- As<sub>2</sub>Ga<sub>3</sub>P(010) surface in Imm2, slab thickness = 17.8 Å: DFT-r2SCAN calculated energy band gap 1.21 eV
- alpha-Zr(11-20) surface, slab thickness = 8.1 Å: DFT-PBEsol calculated energy band gap 0.00 eV; vs experimental value: bulk Zr (hexagonal, P63/mmc): band gap = 0 eV (a metal, no gap)
- Al<sub>2</sub>BInP<sub>4</sub>(11-20) surface in P3m1, slab thickness = 9.4 Å: PBE0@PBE calculated energy band gap 2.37 eV
- C<sub>4</sub>Nb<sub>2</sub>TaTi in P4mm: DFT (LDA) calculated energy band gap 0.00 eV
- Cd2Al4Se5S3 in Cm: PBE+D3(BJ) calculated energy band gap 1.74 eV
- Bi<sub>3</sub>Co<sub>4</sub>SbZr<sub>4</sub> in P-43m: DFT-PBEsol calculated energy band gap 1.02 eV
- ordered Zn<sub>0.25</sub>Cd<sub>0.75</sub>Te<sub>0.5</sub>Se<sub>0.5</sub> in Fmm2: DFT-HSE06 calculated energy band gap 1.34 eV
- CaC2-type C<sub>2</sub>La(001) surface, slab thickness = 9.8 Å: DFT-PBEsol calculated energy band gap 0.00 eV; vs experimental value: bulk C2La (tI6 (CaC2 type), I4/mmm): band gap = 0 eV (a metal, no gap)
- ordered GaAs<sub>0.75</sub>P<sub>0.25</sub> in P-43m: DFT-HSE06 calculated energy band gap 1.37 eV; vs experimental value: GaAs0.75P0.25 (alloy, F-43m): band gap = 1.72 eV (film, photoluminescence)
- HfO2 in P42/nmc, (100) surface, 5.3 Å film: DFT-PBE calculated energy band gap 2.81 eV; vs experimental value: bulk HfO2 (amorphous): band gap = 5.7 eV (electron energy loss spectroscopy)
- PdNiAu2 in P4/mmm, (110) surface, 8.3 Å film: RPBE calculated energy band gap 0.00 eV
- wurtzite InP: HSE06@PBE calculated energy band gap 1.13 eV; vs experimental value: InP (P63mc): band gap = 1.42 eV (nanostructure, 300 K, photoluminescence)
- ordered PdGe<sub>0.5</sub>Si<sub>0.5</sub>(010) surface in Pmn2<sub>1</sub>, slab thickness = 11.6 Å: DFT-PBEsol calculated energy band gap 0.00 eV
- Al<sub>4</sub>AsB<sub>4</sub>N<sub>4</sub>P<sub>3</sub> in P-6m2: r2SCAN+rVV10 calculated energy band gap 0.22 eV
- PtAgCuZn in Pmm2: r2SCAN+D3(BJ)-ATM+SOC calculated energy band gap 0.00 eV
- As<sub>3</sub>Ga<sub>2</sub>In(110) surface in Cmc2<sub>1</sub>, slab thickness = 4.0 Å: DFT-PBEsol calculated energy band gap 1.89 eV
- AlAs<sub>2</sub>GaIn<sub>4</sub>P<sub>4</sub> in Cm: DFT-PBE calculated energy band gap 0.41 eV
- ordered Hf<sub>0.5</sub>Ti<sub>0.5</sub>O<sub>2</sub>(100) surface in Pmn2<sub>1</sub>, slab thickness = 3.9 Å: HSEsol calculated energy band gap 5.88 eV; vs experimental value: Hf0.5Ti0.5O2 (orthorhombic, Pbcn): optical gap = 3.42 eV (film, annealed, indirect allowed transition, XPS Hf:Ti 0.38:0.62, optical absorption)
- ordered GaP<sub>0.2</sub>As<sub>0.8</sub> in R3m: DFT-PBEsol calculated energy band gap 0.62 eV; vs experimental value: GaP0.2As0.8 (alloy, F-43m): band gap = 1.65 eV (300 K, direct, electroreflectance)
- chalcopyrite MgP<sub>2</sub>Si: PBE0@PBE calculated energy band gap 2.62 eV; vs experimental value: band gap = 2.03 eV (chalcopyrite)
- GeSi3 in Pmma: HSE06@PBE calculated energy band gap 1.03 eV
- hexagonal Br<sub>3</sub>CdCs: HSE06@PBE calculated energy band gap 4.03 eV; vs experimental value: optical gap = 4.1 eV (experimental value quoted from earlier work)
- Y2HfSiO7 in Cm, (010) surface, 9.2 Å film: DFT-PBE calculated energy band gap 3.92 eV
- SnS2 in Fd-3m, (001) surface, 10.5 Å film: DFT-r2SCAN calculated energy band gap 1.23 eV; vs experimental value: SnS2 (P-3m1): band gap = 2.1 eV (n-type)
- NaCl-type MgSe: HSE06@PBE calculated energy band gap 2.71 eV; vs experimental value: MgSe (zinc blende, F-43m): band gap = 4.05 eV (300 K)
- AlMnY(100) surface in P4/nmm, slab thickness = 4.2 Å: DFT (LDA) (remark: doubtful) calculated energy band gap 0.00 eV
- hexagonal MoTe<sub>2</sub>, 2D slab, 3-layer slab: DFT-r2SCAN calculated energy band gap 0.96 eV; vs experimental value: MoTe2 (P63/mmc): optical gap = 1.1 eV (monolayer, direct)
- O<sub>8</sub>Si<sub>2</sub>SnTi in P3m1: DFT-HSE06 calculated energy band gap 5.31 eV
- Mo<sub>3</sub>N<sub>4</sub>Ta in P-3m1: WC calculated energy band gap 0.00 eV
- Ge<sub>2</sub>InNbO<sub>8</sub> in I-4m2: DFT-PBE calculated energy band gap 3.07 eV
- rutile SnO2 in P42/mnm: revPBE calculated energy band gap 0.80 eV; vs experimental value: band gap = 3.54 eV
- Mg<sub>2</sub>N<sub>2</sub>Sr in P-3m1: PBE0@PBE calculated energy band gap 3.42 eV